First-principles data

At the DFT-r2SCAN level, the strontium silver germanide SrAg₂Ge₂ (No. 139) shows a density ρ of 6.93 g/cc, an energy relative to competing phases of -3 meV/atom, a cohesive energy per atom of 3.42 eV/atom and a density of states at the Fermi level of 0.29 per eV per atom.
At the DFT-r2SCAN level, the barium copper germanide BaCu₂Ge₂ (No. 139) shows a shear modulus of 36 GPa and a Young's modulus of 91 GPa.
According to DFT-r2SCAN, the rhodium gallium arsenide Rh₅Ga₂As (No. 55) has a density ρ of 10.85 g/cc, an energy relative to competing phases of 12 meV/atom, a cohesive energy per atom of 5.02 eV/atom and a density of states at the Fermi level of 0.67 per eV per atom.
At the DD-r²SCANH with spin-orbit coupling level, Mg2NbN3 (Cmc21) shows a calculated E_g of 4.36 eV.
At the DFT-HSE06 level, Sr₂SbBr (No. 166) shows a calculated E_g^dir of 1.61 eV.
According to DFT-HSE06, Ba₂PBr (No. 166) has a calculated E_g of 1.88 eV.
At the r²SCAN+rVV10 level, vacancy-ordered double perovskite Cs₂TiCl₆ shows a shear modulus of 8 GPa and a Young's modulus of 21 GPa.
According to DFT-HSE06, AgIn2S3I (Cm) has a calculated E_g^dir of 1.73 eV.
According to r²SCAN+rVV10, Ba₂PCl (No. 166) has a K_0 of 32 GPa.
According to DFT-HSE06, the calcium bismuth iodide Ca₂BiI (No. 166) has a calculated E_g of 1.58 eV.
According to r²SCAN+rVV10, the thallium lanthanum selenide TlLaSe₂ (No. 166) has a volume of 31.7 Å3/atom.
According to r²SCAN+rVV10, tetragonal AgGaS₂ has a volume of 21.2 Å3/atom. Experimentally, AgGaS2 (I-42d) has a volume of 21.15 Å³/atom (diffraction).
At the DFT-r2SCAN level, the beryllium gallium selenide BeGa₂Se₄ (No. 121) shows an E_form of -0.78 eV/atom.
According to DFT-r2SCAN, chalcopyrite MgSiN₂ (No. 122) has a net magnetic moment μ of 0.00 Bohr magnetons per atom.
According to DFT-r2SCAN, intermetallic RhBi (No. 62) has a density ρ of 12.33 g/cc, an energy relative to competing phases of -26 meV/atom, a cohesive energy per atom of 4.05 eV/atom and a density of states at the Fermi level of 0.55 per eV per atom. When RhBi (P63/mmc) is measured, the density is 12.5 g/cm³ (X-ray).
According to r²SCAN+rVV10, AgIn2Se3I (Cm) has a net magnetic moment μ of 0.00 Bohr magnetons per atom.
According to r²SCAN+rVV10, the barium bismuth chloride Ba₂BiCl (No. 166) has a shear modulus of 13 GPa and a Young's modulus of 33 GPa.
At the DFT-r2SCAN level, the magnesium vanadium nitride Mg₂VN₃ (No. 36) shows an E_form of -1.16 eV/atom.
According to r²SCAN+rVV10, Sr2BiCl (R-3m) has a K_0 of 25 GPa.
According to r²SCAN+rVV10, Ca2BiCl (R-3m) has a net magnetic moment μ of 0.00 Bohr magnetons per atom.
According to r²SCAN+rVV10, ScInSe2 (R-3m) has a calculated E_g of 0.24 eV.
According to DFT-r2SCAN, hexagonal Mn₅Si₃ (No. 193) has a largest atom-resolved magnetic moment of 3.25 μ_B, a magnetization of 1.62 T, an absolute value of the spin polarization at E_F of 8 % and an E(lowest non-FM order) − E(FM) of 88.5 meV per magnetic atom. In experiments on it, the ordered moment is 2.3 μB (for Mn, the largest of the sites' moments).
At the QSGW with the vertex level, wurtzite-derived Mg₂PN₃ shows a quasiparticle band gap from QSGW including vertex corrections of 6.19 eV and a vertex-corrected QSGW direct band gap of 6.93 eV. Experiment gives Mg2PN3 (Cmc21) a band gap of 5.3 eV (powder, N K-edge X-ray emission and absorption spectroscopy).
At the r²SCAN+rVV10 level, Ba₂PI (No. 166) shows an E_form of -1.71 eV/atom.
According to r²SCAN+rVV10, Sr₂PBr (No. 166) has an E_form of -1.83 eV/atom.
At the DFT-r2SCAN level, chalcopyrite AgAlS2 (I-42d) shows a net magnetic moment μ of 0.00 Bohr magnetons per atom.
At the r²SCAN+rVV10 level, AgGa2S3I (Cm) shows a volume of 24.2 Å3/atom.
According to DFT-r2SCAN, BaCu2Sn2 (I4/mmm) has a volume of 23.9 Å3/atom.
At the DFT-r2SCAN level, the lutetium indium selenide LuInSe₂ (No. 166) shows a high-frequency dielectric constant ε_∞ (r2SCAN) of 8.70.
According to DFT-r2SCAN, ZrMn4Si2 (P42/mnm) has a volume of 14.2 Å3/atom.
According to DFT-HSE06, Ag2SiS3 (Cmc21) has an E_form of -0.47 eV/atom.